Formula & Symmetry & System & Theory & Remark & Result & experiment \\
\hline
Ti3Si & Pm-3n & - & DFT (PBEsol) & doubtful & Voigt–Reuss–Hill shear modulus 64.01 GPa; isotropic Young's modulus in the Voigt–Reuss–Hill (VRH) scheme 166.8 GPa; elastic stiffness c11 242.3 GPa; elastic stiffness c12 90.86 GPa; Poisson's ratio (Voigt–Reuss–Hill average) 0.303; longitudinal sound speed in the polycrystalline material 6.924 km s⁻¹ & - \\
C8H10INO & P-1 & - & r2SCAN+D3(BJ) & - & atomic volume 10.2 Å³ per atom & - \\
delafossite AgInO2 & R-3m & (11-20) plane strained biaxially by -3%, remaining dimensions unchanged & DFT-LDA & - & conduction-band effective mass 0.34 m_e & - \\
Sn4SeS3 & Pm & -1.2% isotropic strain within the (010) plane & hybrid DFT (HSE06) & - & calculated smallest direct gap 0.939 eV & SnS0.75Se0.25 (alloy, orthorhombic, Pnma): smallest direct gap = 1.2 eV (film, UV-Vis transmission) \\
Rb2NbI6 & Fm-3m & - & PBEsol+DMFT & - & calculated E_gap 0.00 eV & - \\
Ti2VIr2CoAl2 & P-4m2 & 33% unlike-species pairs, P-4m2 ordering & DFT (r2SCAN) & - & DOS near EF (about ±0.4 eV) 0.454 states/eV per atom; spin polarization near the Fermi level -21.96 %; maximum local spin moment 1.971 μB; relative energy taking the P-4m2 atomic ordering with 100% unlike-species pairs as zero 138.4 meV atom⁻¹ & - \\
CaTiGe2O7 & C2 & +0.5% biaxial strain in the (001) plane & hybrid DFT (HSE06) & - & maximum distance from O to its first-shell neighbors 1.933 Å; ε⊥ (normal to the (001) plane) -0.493 % & - \\
Rb2PbCl4 & C2/m & - & DFT-LDA & doubtful: it includes the strain energy of another functional's geometry & E_form -1.77 eV per atom & - \\
Gd2B3C2 & Cmmm & +1.5% uniaxial strain along [001] & HSEsol & - & calculated E_gap 0.00 eV & - \\
InAl3SbAs3 & P3m1 & - & DFT (PBEsol) & - & bulk modulus B0 62 GPa & - \\
Sc2FeCo3 & R-3m & +0.8% isotropic strain within the (0001) plane & PBEsol+DMFT & - & max. long-lived d moment (PM state) 1.280 μB; largest unscreened (instantaneous) d-shell local moment 2.096 μB; quasiparticle mass renormalization 2.209 & - \\
MgCdHg2Se4 & R3m & 10% unlike-species pairs, R3m ordering & DFT-LDA & doubtful: it includes the strain energy of another functional's geometry & E_form -0.55 eV per atom & - \\
dimorphite (As4S3) & Pnma & at 0.5 GPa & HSE06+D3 & - & maximum distance from S to its first-shell neighbors 2.236 Å; volume change -6.812 % & - \\
Fe5Co2Ni5 & C2/m & - & DFT (PBEsol) & - & longitudinal sound speed in the polycrystalline material 6.207 km s⁻¹; vt (polycrystal) 3.246 km s⁻¹; Debye temperature from elastic constants 489.8 K & - \\
BaCaSb & P4/nmm & - & mBEEF & - & DOS near EF (about ±0.2 eV) 1.475 states/eV per atom & - \\
chalcopyrite LiGaTe2 & I-42d & - & HSE06@PBE & - & calculated smallest direct gap 2.528 eV & band gap = 2.31 eV (chalcopyrite) \\